Formula & Space group & Case & Functional & Volume [Å3/atom] & observed \\
\hline
ordered In0.5Ga0.5P0.5Sb0.5 & P4mm & - & PET-OMAD-S (machine-learned potential) & 23.7 & - \\
Cu & Fm-3m & -1.6% biaxial strain in the (001) plane & GFN1-xTB (tight binding) & 13.8 & unstrained Cu (Fm-3m): volume = 11.79 Å³/atom (293 K, diffraction) \\
NbC & Pm-3m & - & DFT-LDA & 13.3 & NbC (Fm-3m): volume = 11.16 Å³/atom (diffraction) \\
tetragonal YC2 & I4/mmm & at 6 GPa & DFT (PBE) & 13.3 & YC2 (I4/mmm) at ambient pressure: volume = 13.95 Å³/atom (diffraction) \\
ordered Ta0.5Nb0.5C & P-4m2 & - & r2SCAN meta-GGA & 14.0 & - \\
MgCuO2 & R3m & - & DFT-LDA & 11.3 & - \\
O3-NaRhO2 & R-3m & - & PET-OMat-S (machine-learned potential) & 11.1 & volume = 10.75 Å³/atom (diffraction) \\
Ga2Se3 & R-3c & - & DFT (PBE) & 22.3 & Ga2Se3 (Cc): volume = 24.56 Å³/atom (diffraction) \\
β-lithium aluminide & - & +2% uniaxial strain along [110] & PET-OMat-S (machine-learned potential) & 16.1 & - \\
Pt & Fm-3m & +1.5% uniaxial strain along [110] & MACE-MPA-0 (machine-learned potential) & 15.8 & unstrained Pt (Fm-3m): volume = 15.09 Å³/atom (diffraction) \\
TiGe3 & I4/mmm & - & PET-OMat-S (machine-learned potential) & 17.2 & - \\
Pd & Fm-3m & - & EAM (force field) & 14.7 & volume = 14.71 Å³/atom (diffraction) \\
CaMg2N2 & P-3m1 & - & CHGNet 0.3.0+D3(BJ) (machine-learned potential) & 12.9 & - \\
indium(II) telluride-II & - & at 6 GPa & DFT-LDA & 25.7 & InTe (Fm-3m) at ambient pressure: volume = 29.22 Å³/atom (diffraction) \\
antifluorite sodium monosulfide & Fm-3m & -1.5% biaxial strain in the (110) plane & DFT (PBEsol) & 22.4 & unstrained Na2S (Fm-3m): volume = 23.39 Å³/atom (diffraction) \\
GaBNAs & P-6m2 & -1% biaxial strain in the (0001) plane & PBE+D3(BJ) & 15.4 & - \\